Computed values

rhombohedral K3Co(OH)6 [R-3c] by r2SCAN+rVV10 => atomic volume 10.6 A^3/atom
CsRb3NaH5 [P4/nmm] by HSE06 => calculated bandgap energy 3.65 eV
PbGaO(BO3) [Pnma] by r2SCAN => formation energy from the elements -2.09 eV/atom
L12 FeNi3 [Pm-3m] by PBE => atomic volume 11.1 A^3/atom; vs lab value: volume 11.14 Å³/atom (diffraction)
Na2CO3 [C2/m] by HSE06 => net spin moment 0.00 Bohr magnetons per atom
monoclinic ZnWO4 by r2SCAN => net spin moment 0.00 Bohr magnetons per atom
BaMn2Sb2 [I4/mmm] by r2SCAN+rVV10 => electron effective mass for density of states calculations 0.63 mₑ, electron effective mass in the lightest direction 0.27 mₑ, maximum directional electron effective mass 0.97 mₑ, energy separation to the next conduction band at the CBM 0.40 eV, DOS effective mass m_d* for holes 2.06 mₑ, m_h* along the lightest direction 0.37 mₑ
RhReAs2Te2 [P21] by r2SCAN => atomic volume 20.5 A^3/atom
InSn2Cl5 [I4/mcm] by r2SCAN+rVV10 with independent particles and HSE06's gap, where absorption reaches 1 per μm => E(α = 1 μm⁻¹) 3.65 eV
orthorhombic Rb2Po2O5 [Pba2] by r2SCAN => energy relative to competing phases -18 meV/atom
NiAs-type TiTe by r2SCAN+rVV10 => ρ_calc 6.92 g/cc, energy relative to competing phases 113 meV/atom, E_coh per atom 4.42 eV/atom, electronic DOS g(E_F) 0.74 per eV per atom
chalcopyrite CdSnP2 [I-42d] by r2SCAN => electron effective mass m* 0.08 mₑ; vs lab value: electron mass 0.036 m_e (chalcopyrite, 300 K)
cubic In2Ge2O7 [Fd-3m] by a calculation of effective masses (r2SCAN on HSE06's structure, without spin-orbit coupling) => m_h* along the lightest direction 4.02 mₑ, largest principal effective mass of holes 4.02 mₑ, separation ΔE between the top valence band and the next lower band at the hole band edge 0.00 eV, smallest splitting between the lowest and next conduction bands near the conduction band minimum 3.25 eV, smallest energy separation to the next band among states near the valence band maximum 0.00 eV, energy separation between the CBM and the opposite-spin conduction band edge 0.00 eV
tetragonal LuSc2Tc [P4/mmm] by r2SCAN+rVV10 => net spin moment 0.00 Bohr magnetons per atom
hexagonal LiI by r2SCAN => hydrostatic piezoelectric coefficient d_h 0.5 pC/N, lowest principal piezoelectric d coefficient (E ∥ polar axis) -6.4 pC/N, largest shear piezoelectric strain constant 17.7 pC/N, k²_max (thickness-shear mode) 4.6 %
cubic NiGaAl [F-43m] by r2SCAN => solar absorptance α_s (flat surface) 26 %, plasmonic quality factor −ε_1/ε_2 at 633 nm 1.15, power reflection coefficient at 633 nm 67 %, luminous transmittance in daylight (10 nm film) 47 %, polarised reflectance contrast ΔR at 633 nm 0 points, avg. imaginary dielectric constant from band-to-band transitions (800–2500 nm) 15.6
tetragonal AuAlS2 [I-42d] by vdW-DF-cx => formation energy from the elements -0.60 eV/atom
hexagonal Ag4PbSI4 [P63mc] by HSE06 => calculated smallest valence-to-conduction band separation at the same k-point 2.06 eV
Li4CuCl5 [R3m] by HSE06 => calculated bandgap energy 3.77 eV
orthorhombic RbKP3 [Fmmm] by r2SCAN => formation energy from the elements -0.57 eV/atom
trigonal Ca2Cd2N [P-3m1], element: Cd by PBEsol, harmonic => lowest zone-centre optic phonon wavenumber calculated with PBEsol (negative when imaginary) 45 1/cm, highest Γ-point phonon frequency without LO-TO splitting (PBEsol) 442 1/cm, minimum phonon wavenumber over wave vectors that double the unit cell (DFT-PBEsol, negative when imaginary) -4 1/cm, PBEsol minimum phonon frequency ω_min (negative if imaginary, otherwise set to 0) -23 1/cm, upper edge of the PBEsol phonon spectrum 490 1/cm
cubic SrIrAs [P213] by r2SCAN => plasma energy ħω_p (r2SCAN) 2.56 eV, electrical resistivity of a square nanowire 8 nm wide at 300 K (r2SCAN) 74.5 μΩ·cm, phonon-limited resistivity at 77 K from the Ziman formula (r2SCAN) 7.71 μΩ·cm, r2SCAN phonon-limited TCR at 300 K 0.35 % per K, τ_Drude (300 K, r2SCAN) 17.7 fs, ratio of the largest to the smallest principal resistivity calculated with r2SCAN 1
rhombohedral LiYS2 [R-3m] by r2SCAN => calculated Kane energy E_P of the lowest direct interband transition 2.25 eV
tetragonal CuI by r2SCAN+rVV10 => largest principal effective mass of holes 1.20 mₑ, separation ΔE between the top valence band and the next lower band at the hole band edge 0.00 eV, smallest splitting between the lowest and next conduction bands near the conduction band minimum 1.31 eV, smallest energy separation to the next band among states near the valence band maximum 0.00 eV; vs lab value: CuI (γ, F-43m): hole mass 1.4 m_e
CaNiAs [P63/mmc] by r2SCAN => ρ_calc 4.98 g/cc, energy relative to competing phases -13 meV/atom, E_coh per atom 4.11 eV/atom, electronic DOS g(E_F) 0.63 per eV per atom
tetragonal SrRh2SbAs [I4mm] by isotropic Eliashberg theory in PBEsol => superconducting critical temperature T_c from the isotropic Eliashberg equations 1.5 K
monoclinic Ga2CrS4 [C2/m] by r2SCAN+rVV10 => electron effective mass for density of states calculations 0.58 mₑ, electron effective mass in the lightest direction 0.24 mₑ, maximum directional electron effective mass 0.89 mₑ, energy separation to the next conduction band at the CBM 0.28 eV, DOS effective mass m_d* for holes 5.14 mₑ, m_h* along the lightest direction 1.62 mₑ
monoclinic ordered Sr1.5Ca0.5AgO3 [Cm] by r2SCAN+rVV10 => atomic volume 14.9 A^3/atom
orthorhombic NOF3 [Pnma] by r2SCAN+D4 => atomic volume 13.4 A^3/atom
monoclinic PbSn(AsO4)2 [C2/m] by r2SCAN => net spin moment 0.00 Bohr magnetons per atom
monoclinic Zr2VO5(PO4) [C2/m] by r2SCAN => atomic volume 14.0 A^3/atom
orthorhombic CaGe [Cmcm] by r2SCAN => net spin moment 0.00 Bohr magnetons per atom